LDA run on NaBaCdSb in F-43m finished: mean electron effective mass = 0.15 m_e
HSE06+SOC run on Co2Ga2Se5 in P-3m1 finished: largest spin moment on one atom = 1.389 μB, largest orbital moment on one atom, in size = 0.139 μB
HSE06 run on CaIn2Bi2 in P63/mmc finished: volume = 34.4 Å³/atom
HSE06 run on chalcopyrite silver aluminum telluride, under biaxial strain of +3% in the (100) plane, other dimensions fixed finished: mean electron effective mass = 0.13 m_e
HSE06+D3(BJ) run on WTiS4 in P-6m2 finished: calculated band gap = 0.00 eV
r2SCAN run on α-boron trioxide, ε_[0001] = -1.5%, uniaxial finished: mean electron effective mass = 1.62 m_e
optB88-vdW run on Ir5CuAl4 in P4/mmm, ε_biax = -0.5% in the (001) plane finished: density of states within about 0.2 eV of the Fermi level = 0.262 states/eV per atom
HSE06 run on Li2CoCrO4 in C2/m, +1.5% uniaxial deformation along [001], cell otherwise fixed finished: calculated band gap = 3.74 eV
HSE06 run on FePt3Cd2 in P4/mmm finished: density of states within about 0.2 eV of the Fermi level = 0.262 states/eV per atom, spin polarisation near the Fermi level = -26.83 %, shear modulus (Hill average) = 56.03 GPa, Young's modulus (Hill average) = 150.9 GPa, elastic constant C11 = 237.9 GPa, elastic constant C12 = 108.2 GPa
r2SCAN run on Sn3S in Pmm2 finished: lattice constant a = 4.240 Å, lattice constant b = 5.865 Å, lattice constant c = 4.359 Å, density = 5.947 g/cm³, mean distance to the nearest neighbour = 2.806 Å, shortest distance from Sn to its first shell of neighbours = 2.657 Å
r2SCAN run on ScAl2CNO in R-3m finished: hole mass (harmonic mean over directions) = 0.432 m_e
PBEsol+D3(BJ)-ATM run on Sc3Pd2GaSn3 in P-6 finished: formation energy = -0.82 eV/atom
r2SCAN run on Ga2Al2NAs3 in P-4m2, ε_biax = +0.75% in the (001) plane finished: lattice constant a = 3.846 Å, lattice constant c = 10.62 Å, density = 4.567 g/cm³, mean distance to the nearest neighbour = 2.309 Å, shortest distance from As to its first shell of neighbours = 2.412 Å, longest distance from As to its first shell of neighbours = 2.424 Å
r2SCAN+D3(BJ) run on ZrSnPt3Se10 in P3m1, ε_biax = -0.8% in the (0001) plane finished: volume = 22.7 Å³/atom
WC run on MgSnBr6 in P312 finished: mean electron effective mass = 0.17 m_e
HSE06 run on LaSnHfAs3 in P21/m finished: calculated band gap = 0.00 eV
r2SCAN run on K2BaMnV2O8 in P-3m1, ε_biax = +1% in the (11-20) plane finished: volume = 15.0 Å³/atom; vs experiment: unstrained K2BaMnV2O8 (P-3m1): volume = 15.02 Å³/atom (293 K, diffraction)
r2SCAN+D3(BJ) run on HfO3 in Cmcm, ε_biax = +1% in the (010) plane finished: mean electron effective mass = 0.99 m_e
LDA run on LiYO2 in P4/nmm finished: volume = 11.8 Å³/atom; vs experiment: LiYO2 (P21/c): volume = 12.87 Å³/atom (diffraction)
r2SCAN+SOC run on LaCuO3 in Pm-3m, at 4 GPa finished: volume = 11.1 Å³/atom; vs experiment: LaCuO3 (P4/mmm) at ambient pressure: volume = 11.59 Å³/atom (diffraction)
PBEsol run on Cs2MnF6 in P-3m1, +2% biaxial strain in the (0001) plane, other dimensions held finished: net magnetic moment = 0.33 μB/atom
HSE06+BSE run on BiAsO4 (bismuth arsenate) in I41/amd, in the unit cell of BiTaO4 finished: median energy of the optical transitions = 5.876 eV
r2SCAN run on IrIn6O12 in R-3, ε_[0001] = +0.5%, uniaxial finished: mean transverse strain = -0.163 %
LDA run on Ga4N2AsSb in Pmm2 finished: density of states within about 0.2 eV of the Fermi level = 0.198 states/eV per atom